As measured, Cs2TiCl6 (Fm-3m) has an optical gap of 2.54 eV (film, optical absorption onset). When Cs2TiCl6 in #164 is calculated with DFT-PBEsol, the theoretical energy band gap is 2.2 eV.
We ran DFT-r2SCAN on MgCd3Zn2Se6 in P3m1 and found that its theoretical energy band gap is 1.4 eV.
When Ga3VO7 in #160 is calculated with PBEsol+U, the theoretical energy band gap is 3.6 eV.
We ran DSH on CaAl2Si2O8 in #147 and found that its theoretical energy band gap is 9.4 eV.
When CaHgI2 in R-3m (+3% biaxial strain in the (11-20) plane) is calculated with DFT-PBEsol, the theoretical energy band gap is 3.2 eV.
Experiment gives unstrained PdCoO2 (delafossite, R-3m) a band gap of 0 eV (metallic, no gap). When delafossite PdCoO2 (+0.5% strain applied along the [0001] axis) is calculated with LAK, the theoretical energy band gap is 0.0 eV.
When ZnCd4SSe4 in Imm2 (+3% shear strain between [100] and [010]) is calculated with optB88-vdW, the theoretical energy band gap is 0.5 eV.
We ran HISS on WNbAl10 in P312 and found that its theoretical energy band gap is 0.0 eV.
When calcite CaCO3 in #167 (at a pressure of 5 GPa) is calculated with DFT-HSE06, the theoretical energy band gap is 7.2 eV.
When Fe2Pt2Al in #12 is calculated with LDA+SOC, the theoretical energy band gap is 0.0 eV.
We ran DFT-HSE06 on SrMg2PAs in P3m1 and found that its theoretical energy band gap is 2.0 eV.
When Ni2CuGa in P4/mmm (+2.25% shear strain between [110] and [001]) is calculated with DFT-r2SCAN, the theoretical energy band gap is 0.0 eV.
We ran rVV10 on ordered InTe0.5Se0.5 in #8 (+3% [010] uniaxial strain, lateral dimensions fixed) (remark: doubtful: it relaxed to a cell whose proportions differ from the given one's by over 8%) and found that its theoretical energy band gap is 0.2 eV.
When RbKPdH2 in I4mm is calculated with DD-r²SCANH, the theoretical energy band gap is 2.2 eV.
Experiment gives unstrained TaV2 (C-15, Fd-3m) a band gap of 0 eV (a metal, no gap). When C15 TaV2 in Fd-3m (+1.6% biaxial strain in the (111) plane) is calculated with DFT-PBEsol, the theoretical energy band gap is 0.0 eV.
When SbP in #164 is calculated with HSE06+D3(BJ), the theoretical energy band gap is 0.0 eV.
We ran DSH on B4PAsSb2 in #160 (-0.5% strain applied along the [11-20] axis) and found that its theoretical energy band gap is 1.0 eV.
We ran DFT-HSE06 on Au3TaSSe3 in #160 and found that its theoretical energy band gap is 1.2 eV.
We ran DFT-HSE06 on Ba2SrCa7Cd2 in #107 and found that its theoretical energy band gap is 0.0 eV.
We ran DFT-HSE06 on Zr2CSb in #194 and found that its theoretical energy band gap is 0.0 eV.
We ran DFT-HSE06 on TiMnRhPb in #216 (remark: doubtful) and found that its theoretical energy band gap is 0.5 eV.
Experimentally, Mo0.5Ru0.5 (alloy) has a band gap of 0 eV (a metal, no gap). When MoRu in #221 is calculated with vdW-DF-cx, the theoretical energy band gap is 0.0 eV.
We ran DFT (LDA) on LaMn2AlGaB in #99 and found that its theoretical energy band gap is 0.0 eV.
We ran HSE12 on MgYAu2Cd2 in #164 and found that its theoretical energy band gap is 0.0 eV.
When BaAg2S2 in P-3m1 is calculated with DFT-HSE06, the theoretical energy band gap is 2.0 eV.
We ran HISS on ZrPdIn in Cmcm and found that its theoretical energy band gap is 0.0 eV.
We ran HSE06+D3(BJ) on SbNS2F6 in #12 (at a pressure of 1 GPa) and found that its theoretical energy band gap is 3.5 eV.
When YAgHfS4 in #74 is calculated with GW (G0W0@r²SCAN), the theoretical energy band gap is 1.8 eV.
We ran DFT-r2SCAN on V2MnFeRu4 in #139 and found that its theoretical energy band gap is 0.0 eV.
When Ti4IrRh in #123 is calculated with HISS, the theoretical energy band gap is 0.0 eV.
We ran DFT-HSE06 on RbCsAg3AuSb2 in #8 and found that its theoretical energy band gap is 1.4 eV.
In the lab, unstrained AlSb (zincblende, F-43m) shows a band gap of 1.63 eV. We ran revPBE0 on AlSb (-2% strain applied along the [111] axis) and found that its theoretical energy band gap is 2.3 eV.